rVV10 predicts that Ti₄HfS₄Se₆ in P3m1, no. 156 (ε_[11̄00] = -2.4%, uniaxial) has a V/N of 21.7 Å³/atom.

HSE06 predicts that Au₆PdZn in I4/mmm, no. 139 has a V/N of 16.8 Å³/atom.

PET-MAD-S 1.6 (machine-learned potential) gives InZnTi₄N₂ in P6̄m2, no. 187 (ε_[11̄00] = -1%, uniaxial) a V/N of 13.5 Å³/atom.

HSE06 predicts that ZnRh2Ga in Fm-3m has a V/N of 13.3 Å³/atom.

HSE06 predicts that B19′ PdTi has a V/N of 15.4 Å³/atom. Experimentally, PdTi (Pm-3m) has a volume of 16.08 Å³/atom (diffraction).

PET-OMat-S (machine-learned potential) gives InBNAs in R3m, no. 160 a V/N of 15.2 Å³/atom.

r2SCAN predicts that In₂MgSeS₃ in P1, no. 1 (ε_[100] = +1.2%, uniaxial) has a V/N of 26.5 Å³/atom.

MACE-MPA-0 (machine-learned potential) predicts that vacancy-ordered double perovskite PbCs₂Cl₆ has a V/N of 36.4 Å³/atom. Measurements on it find a volume of 31.39 Å³/atom (diffraction).

PET-OMat-S (machine-learned potential) predicts that SnPd₅ in C2/m, no. 12 (ε_biax = -3% in the (010) plane) has a V/N of 15.7 Å³/atom.

MACE-MPA-0 (machine-learned potential) predicts that ZnCd₃Mg₂O₆ in C2, no. 5 has a V/N of 17.8 Å³/atom.

LDA gives half-Heusler TiPtGe in F-43m a V/N of 16.9 Å³/atom.

LDA predicts that ordered In₀.₂₅Ga₀.₇₅Y in P4/mmm, no. 123 has a V/N of 22.1 Å³/atom.